orthorhombic MgZn2O3 (#44) / hybrid DFT (HSE06) / calculated lowest direct bandgap 3.052 eV [observed: MgZn2O3 (alloy, P63mc): band gap = 3.99 eV (film, optical transmission)]
Li2HgSnSeTe3 (Cm) / DFT (PBEsol) / bulk modulus K 29 GPa
trigonal InAl3N2As2 (#156) / hybrid DFT (HSE06) / bulk modulus K 104 GPa
monoclinic InGa3N4 (#8) / DFT (r2SCAN) / longitudinal wave speed cL in a polycrystal 6.876 km/s / transverse sound velocity vt of the polycrystalline aggregate 3.806 km/s / θD from elastic constants 544.9 K
Pd2AgB (R3m) / PET-OMat-S (machine-learned potential) / formation energy from the elements -0.14 eV/atom
cubic Cs2GeF6 (#225) / DFT (LDA) / electron effective mass m* 0.59 m_0
HfSe2Br2 (C2/m) / HSE06+D3 / lowest Γ-point phonon frequency excluding acoustic modes (imaginary reported as negative) 51.77 cm⁻¹
Pt5Au (P4/mmm), -1.2% biaxial strain in the (001) plane / DFT (r2SCAN) / DOS near EF (about ±0.2 eV) 1.356 states/eV per atom / average in-plane stress (tensile positive) -2.534 GPa
trigonal MgCd2S3 (#156), biaxial ε∥ = +2.4%, (0001) plane / WC / calculated lowest direct bandgap 1.374 eV
orthorhombic BaZnGe (#63) / DFT (r2SCAN) / cell length a 4.423 Å / unit-cell edge length b 7.670 Å / c 9.772 Å / ρ_calc 5.517 g/cc / mean nearest-neighbour (NN) spacing 2.878 Å / average bond length from Ba to its 12 closest atoms 3.535 Å
triclinic BaBSe3 (#1) / DFT (PBEsol) / Voigt–Reuss–Hill shear modulus 11.80 GPa / E_VRH 30.59 GPa / ν (Hill average) 0.296 / longitudinal wave speed cL in a polycrystal 2.979 km/s / transverse sound velocity vt of the polycrystalline aggregate 1.604 km/s
tetragonal YCdCu (#107) / hybrid DFT (HSE06) / calculated E_gap 0.00 eV
rhombohedral BiAlO3 (#148) / rVV10 / formation energy from the elements -2.23 eV/atom
orthorhombic GaAl3Sb3As (#25) / optB88-vdW / lowest Γ-point phonon frequency excluding acoustic modes (imaginary reported as negative) 62.45 cm⁻¹
monoclinic Ni6Au3Zn2Cu (#12) / mBEEF / net magnetization 0.28 μB/atom
orthorhombic CaTi2O4 (#63) / TPSS / DOS near EF (about ±0.4 eV) 0.418 states/eV per atom
tetragonal CoCu2In (#123) / PBEsol+SOC / calculated E_gap 0.00 eV
hexagonal Fe3PbGe2 (#187) / AM05 / DOS near EF (about ±0.2 eV) 0.849 states/eV per atom / spin polarization near EF -16.43 % / maximum atom-resolved spin moment 2.182 μB
tetragonal Li2RaSiS4 (#121) / PET-MAD-S 1.6 (machine-learned potential) / bulk modulus K 44 GPa
orthorhombic Zr2HfN (#71) / DFT (PBEsol) / DOS near EF (about ±0.2 eV) 0.569 states/eV per atom / mean Fermi velocity ⟨vF⟩ 3.762 10⁵ m/s / Voigt–Reuss–Hill shear modulus 54.65 GPa / E_VRH 145.8 GPa / intraband plasma frequency ωp (isotropic average) 3.902 eV / direction-averaged ρλ 14.06 10⁻¹⁶ Ω m²
monoclinic YO2 (#12) / r²SCAN+D3(BJ)-ATM / mean electronic dielectric constant ε∞ 3.880 / long-wavelength index of refraction (isotropic average) 1.970
WC-type MoP, [0001], [11-20] shear strain component = +3% / PET-MAD-S 1.6 (machine-learned potential) / lowest Γ-point phonon frequency excluding acoustic modes (imaginary reported as negative) 327.1 cm⁻¹
La2Rh4ZnGe3 (P-4m2) / DFT (PBEsol) (remark: without LO-TO splitting) / top zone-centre optical mode 257 cm⁻¹
trigonal AgAlSe2 (#156), +0.5% uniaxial deformation along [1-100] / DFT (PBEsol) / lowest Γ-point phonon frequency excluding acoustic modes (imaginary reported as negative) 52.15 cm⁻¹